## K2O8IBr (space group I-4m2)
HSE06 hybrid DFT results
computed bandgap energy: 4.6 eV

## HfMn$_2$Zn$_3$ (space group P4/mmm)
DFT (PBEsol) results
remark: not the ground state
D(E) averaged from about 0.2 eV below to about 0.2 eV above E$_F$: 0.561 states/eV per atom
spin polarization ratio near the Fermi energy: 5.85 %
maximum site-projected spin moment: 3.057 μ_B

## CaGaSn (space group P6$_3$/mmc)
HSE06 hybrid DFT results
computed bandgap energy: 0.0 eV

## indium oxide (In$_2$O$_3$) (space group C2/m)
N12 results
computed minimum vertical band gap: 0.874 eV
experiment: In2O3 (cubic, Ia-3): band gap 2.8 eV (direct)

## molybdenum monoboride (MoB) (space group I4$_1$/amd), uniaxial strain ε = -1.5% along [001]
mBEEF results
V/N: 10 A^3/atom
experiment: unstrained MoB (I41/amd): volume 10.23 Å³/atom (diffraction)

## HNbS$_2$ (space group R3m)
HSE06+D3(BJ) results
lowest zone-centre optic mode frequency (negative when imaginary): 273.1 cm-1

## Cu$_4$NbRu$_2$Ta (space group Pmm2), uniaxial strain ε = +1% along [001]
r2SCAN meta-GGA results
V/N: 14 A^3/atom

## S$_5$Se$_2$TeZn$_8$ (space group P3m1), +0.75% biaxial strain parallel to (0001)
Stillinger-Weber (force field) results
strain energy per atom: 1.306 meV per atom
direction-averaged in-plane stress σ$_{ip}$ (positive for tension): 1.272 GPa

## Hf$_2$Pd$_3$Si$_4$ (space group P-3m1), constrained to the Hf$_2$Ni$_3$Si$_4$ lattice
r2SCAN meta-GGA results
mean NN distance: 2.369 Å
first-shell ⟨d⟩ at the Pd site: 2.404 Å

## AuBr$_6$Ta (space group R-3)
HSE06 hybrid DFT results
remark: doubtful: it includes the strain energy of another functional's geometry
heat of formation: -0.8 eV per atom

## Ta2Ni3PdAu2 (space group Ibam), Ibam order with 50% unlike pairs
EAM (force field) results
polycrystalline shear wave velocity: 1.571 km/s
θ$_D$^el: 215.8 K

## CsUAuSe3 (space group Cmcm)
r2SCAN meta-GGA results
net magnetization: 0.3 μ_B/atom

## Cl$_5$HSi$_2$ (space group P2$_1$/c), pressure: 1 GPa
HSE06+D3(BJ) results
computed minimum vertical band gap: 5.965 eV
m$_h$* (harmonic average over directions): 2.436 m_0

## O$_6$TeW (space group Cmmm), +0.8% biaxial strain parallel to (100)
PET-MAD-S 1.6 (machine-learned potential) results
strain energy per atom: 2.607 meV per atom
direction-averaged in-plane stress σ$_{ip}$ (positive for tension): 3.591 GPa

## trigonal Se (space group P3221)
DFT-LDA results
remark: doubtful: it relaxed to a cell whose proportions differ from the given one's by over 8%
elastic constant C$_{33}$: 120.5 GPa
elastic constant C$_{44}$: 49.45 GPa
polycrystalline Poisson's ratio ν (Hill average): 0.233
experiment: C33 74.1 GPa, C44 18.3 GPa (single crystal), Poisson's ratio 0.27 (from measured elastic constants, ultrasonic)

## GeSe$_4$Sn, free-standing 2D crystal
r2SCAN meta-GGA results
electron affinity χ: 5.6 eV

## HfNb$_2$O$_8$Ti (space group P2/m)
HSE06 hybrid DFT results
maximum site-projected spin moment: 0.804 μ_B

## KTiTe2 (space group R3m), on the lattice of KZrTe2
r2SCAN meta-GGA results
remark: doubtful: the cells may be in different spin or electronic states, so their differences needn't come from the stated change
D(E) averaged from about 0.2 eV below to about 0.2 eV above E$_F$: 0.626 states/eV per atom
mean magnitude of the group velocity on the Fermi surface: 0.982 10⁵ m/s
elastic constant C$_{11}$: 37.27 GPa
elastic constant C$_{12}$: 27.77 GPa
elastic constant C$_{13}$: 10.07 GPa
elastic constant C$_{33}$: 54.55 GPa

## Nb$_2$Se$_7$TeZr$_2$ (space group Pm)
rev-vdW-DF2 results
heat of formation: -1.0 eV per atom

## Al$_4$C$_4$FeMnMo$_6$ (space group Cm), uniaxial strain ∥ [010]: +2.4%, transverse dimensions constant
r2SCAN meta-GGA results
net magnetization: 0.2 μ_B/atom

## tetragonal ordered ZnS0.25Se0.25Te0.5 (space group I-42m, no. 121)
PET-MAD-S 1.6 (machine-learned potential) results
lowest zone-centre optic mode frequency (negative when imaginary): 71.37 cm-1

## NbW2Ge2Si4 (space group Fmm2)
PET-OMAD-S (machine-learned potential) results
heat of formation: -0.3 eV per atom

## MnNi$_6$Zn (space group P-6m2), uniaxial strain ε = -3.6% along [1-100]
WC results
D(E) averaged from about 0.2 eV below to about 0.2 eV above E$_F$: 0.999 states/eV per atom
spin polarization ratio near the Fermi energy: -35.55 %
maximum site-projected spin moment: 3.054 μ_B

## Rb2CdPbTe4 (space group I-42m)
HSE06 hybrid DFT results
computed minimum vertical band gap: 1.216 eV
m$_h$* (harmonic average over directions): 0.727 m_0